Computed values

Task: estimate the AM05 result for tetragonal InPbTe2 (space group P4/mmm, No. 123).
Answer: DOS within ~0.2 eV of EF 0.410 states/eV per atom and mean carrier speed at the Fermi energy 5.549 10⁵ m/s

Task: estimate the RPBE result for orthorhombic ZrTiH2 (space group Pmmm, No. 47).
Answer: calculated Eg 0.00 eV

Task: estimate the SevenNet-0 (machine-learned potential) result for fcc platinum.
Answer: Voigt–Reuss–Hill shear modulus 47.04 GPa, Hill-averaged Young's modulus 132.8 GPa, second-order elastic constant C11 279.9 GPa, second-order elastic constant C12 236.8 GPa and second-order elastic constant C44 78.79 GPa
Experiment gives it a shear modulus of 61 GPa (polycrystal, 291 K, pure, cast), a Young's modulus of 167 GPa (293 K), a C11 of 358 GPa (extrapolated to 0 K), a C12 of 251 GPa (cubic, single crystal, 298 K) and a C44 of 76.5 GPa (fcc).

Task: estimate the TPSS result for C14 YOs2 (space group P63/mmc).
Answer: DOS within ~0.4 eV of EF 0.911 states/eV per atom

Q: What does DFT-LDA give for GaBP2 (space group P3m1)?
A: The E_form is -0.17 eV/atom.

Task: estimate the r2SCANh result for Pb2HfTiO6 (space group P4mm) (+1.6% biaxial strain in the (110) plane).
Answer: calculated Eg^dir 3.921 eV

Task: estimate the MACE-MPA-0 (machine-learned potential) result for trigonal ScLuO3 (space group P-3m1, No. 164).
Answer: second-order elastic constant C44 93.36 GPa, ν_VRH 0.389, longitudinal wave velocity of the polycrystalline aggregate 5.345 km s⁻¹, aggregate shear-wave velocity VS 2.280 km s⁻¹ and Debye temperature derived from elastic moduli 335.6 K

Q: What does PET-OMAD-S (machine-learned potential) give for monoclinic Cd2Sn2AsP3 (space group Pc, No. 7)?
A: The aggregate shear-wave velocity VS is 2.289 km s⁻¹ and the Debye temperature derived from elastic moduli is 257.7 K.

Q: What does GGA-PBE give for monoclinic GeSi3 (space group Cm, No. 8)?
A: The cell volume per atom is 22.9 Å³ per atom.

Q: What does GGA-PBE give for PtCoSi (space group F-43m)?
A: The calculated Eg is 0.00 eV.

Q: What does PBE+D3 give for hexagonal AlBN2 (space group P-6m2, No. 187)?
A: The calculated Eg^dir is 2.336 eV.

Q: What does PBE+D3(BJ) give for rock-salt tin arsenide (at a pressure of 4 GPa)?
A: The cell volume per atom is 22.3 Å³ per atom.

Q: What does GGA-PBE give for TaRu (space group P4/mmm)?
A: The cell volume per atom is 16.0 Å³ per atom.
Experimentally, TaRu (P4/mmm) has a volume of 15.37 Å³/atom (diffraction).

Q: What does GGA-PBE give for orthorhombic Hf3CN2 (space group Immm, No. 71)?
A: The cell volume per atom is 12.0 Å³ per atom.

Task: estimate the PET-OMAD-S (machine-learned potential) result for orthorhombic NbW2Mo2Si10 (space group Fmmm, No. 69).
Answer: bulk modulus K 198 GPa

Q: What does PET-OMat-S (machine-learned potential) give for RuCoPdSi6 (space group I4mm)?
A: The cell volume per atom is 14.7 Å³ per atom.

Task: estimate the MACE-MPA-0 (machine-learned potential) result for orthorhombic HfZrSn2O8 (space group Pmmm, No. 47).
Answer: E_form -2.69 eV/atom

Task: estimate the MACE-MPA-0 (machine-learned potential) result for orthorhombic Fe2RhCo (space group Cmmm, No. 65).
Answer: E_form -0.04 eV/atom

Task: estimate the GGA-PBEsol result for LaAlO3 (space group Imma) (at 3 GPa).
Answer: lattice parameter a 5.313 Å, b 7.502 Å, unit-cell parameter c 5.335 Å, ρ 6.681 g cm⁻³, ⟨dNN⟩ 2.001 Å and shortest Al nearest-neighbour distance 1.888 Å
In the lab, LaAlO3 (pseudocubic perovskite, R-3c) at ambient pressure shows a density of 6.51 g/cm³ (single crystal, 298 K).

Task: estimate the DFT-LDA result for trigonal ZrVCSn (space group P3m1, No. 156).
Answer: DOS within ~0.2 eV of EF 1.149 states/eV per atom and mean carrier speed at the Fermi energy 1.998 10⁵ m/s

Q: What does GGA-PBE give for Ti7CN6 (space group R-3m) (+1.2% uniaxial strain along [0001])?
A: The lattice parameter a is 3.004 Å, the unit-cell parameter c is 52.30 Å, the ρ is 5.253 g cm⁻³, the ⟨dNN⟩ is 2.130 Å, the shortest N nearest-neighbour distance is 2.127 Å and the maximum first-shell bond length around nitrogen is 2.163 Å.

Task: estimate the PET-OMat-S (machine-learned potential) result for SnSi2 (space group Cm) (+2.4% uniaxial strain along [100]).
Answer: strain energy per atom 4.224 meV/atom and uniaxial stress (+ tensile, − compressive) 2.257 GPa

Q: What does GFN1-xTB (tight binding) give for hexagonal WMoS2Se2 (space group P-6m2, No. 187) (-0.5% axial strain in the [1-100] direction) (remark: doubtful: it relaxed to a cell whose proportions differ from the given one's by over 8%)?
A: The cell volume per atom is 18.1 Å³ per atom.

Task: estimate the GGA-PBEsol result for Cs2CuSbF6 (space group P4/mmm) (at 10 GPa).
Answer: cell volume per atom 15.6 Å³ per atom

Q: What does WC give for tetragonal BaCuSeF (space group P4/nmm, No. 129)?
A: The lowest ω_opt(Γ) (< 0 if imaginary) is 25.18 cm⁻¹.

Task: estimate the r2SCAN+D3(BJ) result for Zn3CTe (space group Pmmm) (at 8 GPa).
Answer: DOS within ~0.2 eV of EF 0.196 states/eV per atom

Task: estimate the HSE result for orthorhombic CuSbS2 (copper antimony disulfide) (space group Pnma, No. 62) (+0.5% axial strain in the [001] direction).
Answer: calculated Eg 1.54 eV
Experimentally, CuSbS2 (Pnma) has a band gap of 1.5 eV (direct, p-type).

Q: What does PET-MAD-S 1.6 (machine-learned potential) give for trigonal Sn3S2Se (space group P-3m1, No. 164) (+1% axial strain in the [11-20] direction)?
A: The strain energy per atom is 0.439 meV/atom and the uniaxial stress (+ tensile, − compressive) is 0.559 GPa.

Q: What does GGA-PBE give for tetragonal NaMgAs (space group P4/nmm, No. 129) (biaxial ε∥ = +1.2%, (001) plane)?
A: The cell volume per atom is 23.7 Å³ per atom.
In the lab, unstrained NaMgAs (P4/nmm) shows a volume of 23.26 Å³/atom (diffraction).

Task: estimate the r²SCAN result for orthorhombic SrLaNiO4 (space group Cmcm, No. 63).
Answer: net magnetization 0.14 μB per atom

Q: What does GGA-PBE give for a two-dimensional crystal of ZnCl2 (zinc dichloride)?
A: The lowest ω_opt(Γ) (< 0 if imaginary) is 111.7 cm⁻¹.

Task: estimate the rev-vdW-DF2 result for trigonal GeBi3SbTe7 (space group P3m1, No. 156) (biaxial ε∥ = -1.5%, (0001) plane).
Answer: strain energy per atom 3.411 meV/atom and mean in-plane stress σ∥ (positive = tensile) -1.038 GPa